Simulation summary

ordered GeS0.5Se1.5, two-dimensional crystal | r2SCAN | calculated band gap Eg 0.2 eV
thiourea phase I (thiocarbamide), at 4 GPa | r²SCAN+D3(BJ)-ATM | calculated band gap Eg 3.4 eV
VCr7 in I4/mmm, at 6 GPa | optB88-vdW | calculated band gap Eg 0.0 eV
arsenic(II) sulfide in C2/c, at 3 GPa | B3PW91 | calculated band gap Eg 2.3 eV; vs measured: AsS (P21/c) at ambient pressure: band gap 2.4 eV (single crystal, photoconductivity threshold)
K2Zr2O5 in C2/m | PBEsol+U | calculated band gap Eg 3.8 eV
In2Ga3P4Sb in Cm | HSE06 | calculated band gap Eg 1.4 eV
PbAl2SnO6 in Amm2 | CAM-B3LYP | calculated band gap Eg 5.7 eV
Sr2RuCuZn6 in C2/m | r2SCAN | calculated band gap Eg 0.0 eV
In3As2Sb in Immm, +1% biaxial strain in the (001) plane | r2SCAN | calculated band gap Eg 0.0 eV
SbN9 in R-3, at 2 GPa | GW (G0W0@HSE06) | calculated band gap Eg 4.8 eV
Li2CaZrAs4 in P4mm, +0.75% biaxial strain in the (110) plane | LDA | calculated band gap Eg 0.0 eV
BaCuCrAs2 in I-4m2, spins parallel | TM | calculated band gap Eg 0.0 eV
Zr2SnB in R-3m | HSE06 | calculated band gap Eg 0.0 eV
ScGaAl2N4 in Cmmm, at 6 GPa | r²SCAN50 | calculated band gap Eg 6.6 eV
RbAlAsH in P63mc | r2SCAN | calculated band gap Eg 2.4 eV
Sn2BiSbTe5 in P1, P1 order with 67% unlike pairs | LAK | calculated band gap Eg 0.0 eV
NpCu4Al8 in I4/mmm | LDA | calculated band gap Eg 0.0 eV
La2CoIn8 in P4/mmm | HSE06 | calculated band gap Eg 0.0 eV
PtAu2AgIn2 in R3m | r²SCAN+rVV10 | calculated band gap Eg 0.0 eV
CdAlInS2Te2 in C2 | AM05 | calculated band gap Eg 1.1 eV
ordered Mg0.25Zn0.75S in P-43m | GW (G0W0@HSE06) | calculated band gap Eg 4.1 eV; vs measured: Mg0.25Zn0.75S (alloy, P63mc): band gap 3.95 eV (film, 300 K, optical transmission)
NbPt3S3Se5 in P3m1, +1.5% uniaxial strain along [0001] | r2SCAN | calculated band gap Eg 0.0 eV
Bi6S2Te7 in C2/m, -4.5% biaxial strain in the (100) plane, other dimensions held | HSE06+D3(BJ) | calculated band gap Eg 0.6 eV
GaPbBi2 in Fm-3m, on the lattice of GaSnBi2 | rMS-RPBEl | calculated band gap Eg 0.0 eV